First-principles data

[r2SCAN+rVV10] AgBeGaTe3 (P212121): net moment = 0.00 μB/atom
[hybrid DFT (HSE06)] SrB4O7 (strontium tetraborate) (C2): calculated least direct gap = 9.48 eV
[DFT (r2SCAN)] Na8Bi3Nb4SbO24 (R3), (0001)-oriented surface: surface energy = 0.41 J/m2
[DFT (r2SCAN)] MnCo3Al4 (R-3m), (0001)-oriented surface: surface energy = 1.87 J/m2
[DFT (r2SCAN)] AcGaThN2 (P21/m): volume = 18.8 Å³/atom
[the study of doping limits (r2SCAN, against HSE06's band edges)] TaSbO5 (Cc): n-type doping limit below the conduction-band bottom = 0.10 eV
[the study of doping limits (r2SCAN+rVV10, against HSE06's band edges)] zinc orthosilicate phase II: p-type doping limit above the valence-band top = 1.01 eV, n-type doping limit below the conduction-band bottom = -0.51 eV
[r2SCAN+rVV10] MgIn2 (I4/mmm), (1 0 3)-oriented surface: work function = 3.89 eV
[DFT (r2SCAN)] LiCa3CoO6 (R-3c): volume = 11.2 Å³/atom
[hybrid DFT (HSE06)] Sr3IrO6 (R-3): calculated least direct gap = 2.22 eV
[DFT (r2SCAN)] AlGe8 (C2/m): net moment = 0.00 μB/atom
[r2SCANh] Ag23GaBAs7S32 (Cm): net moment = 0.00 μB/atom
[r2SCAN+rVV10] Ba2CuS3 (Immm): density = 4.54 g/cm³, energy above competing phases = 49 meV/atom, cohesive energy = 4.66 eV/atom, states at Fermi level = 0.11 per eV per atom
[r2SCAN+rVV10] SrBi (P-62m), no spin: energy of formation = -1.01 eV/atom
[DFT (r2SCAN)] Ca3Cd2As2Se2 (R-3m): electronic permittivity by r2SCAN = 7.63
[DFT (r2SCAN)] Ta3Al2C (P4132): density = 11.50 g/cm³, energy above competing phases = -3 meV/atom, cohesive energy = 6.97 eV/atom, states at Fermi level = 0.28 per eV per atom
[DFT (r2SCAN)] Pd6Cu3Al (P21/m): density = 10.33 g/cm³, energy above competing phases = 35 meV/atom, cohesive energy = 4.31 eV/atom, states at Fermi level = 0.29 per eV per atom
[DFT (r2SCAN)] NaPt2Cu3 (Cmmm): calculated band gap = 0.00 eV
[DFT (r2SCAN)] ReMnB4 (Pmma): largest atomic moment = 1.04 μB, magnetisation = 0.00 T, size of the spin polarisation at Fermi level = 0.00 %, lead of parallel spins over the best other order = -32 meV per magnetic atom
[r2SCAN+rVV10] orthorhombic palladium disulfide: net moment = 0.00 μB/atom
[r2SCAN+rVV10] ordered Ga0.5Al0.5GeTe0.25Se0.75 (R3m): bulk modulus = 37 GPa
[r2SCAN+U] NiVO4 (P-1): density = 5.02 g/cm³, energy above competing phases = 138 meV/atom
[DFT (r2SCAN)] C14 CeOs2, (0001)-oriented surface: surface energy = 2.08 J/m2
[r2SCAN+rVV10] KAlSi2S6 (I4/mcm): volume = 25.6 Å³/atom
[DFT (r2SCAN)] GdFeO3-type SmTiO3: energy of formation = -3.50 eV/atom
[an optimally tuned hybrid with spin-orbit coupling] Bi2O2(TeO3) (Aem2): calculated band gap = 3.41 eV; vs experimental value: band gap = 3.21 eV
[DFT (r2SCAN)] ordered K0.75Na0.25LaO2 (R3m): volume = 18.4 Å³/atom
[DFT (r2SCAN)] SrGe2B2O8 (Pnma), (0 1 0)-oriented surface: surface energy = 0.79 J/m2
[DFT (r2SCAN)] Sc8Al (Cmcm): bulk modulus = 60 GPa
[r2SCAN+rVV10] ordered K0.5Li0.5YGeS3 (P21/m): density = 3.29 g/cm³, energy above competing phases = 82 meV/atom, cohesive energy = 4.64 eV/atom
[r2SCAN+rVV10] AlCrS3 (Cmc21): exfoliation energy = 18.7 meV/Å²
[DFT (r2SCAN)] CoIrGe2 (P21/m): density = 11.41 g/cm³, energy above competing phases = 35 meV/atom, cohesive energy = 5.11 eV/atom, states at Fermi level = 0.30 per eV per atom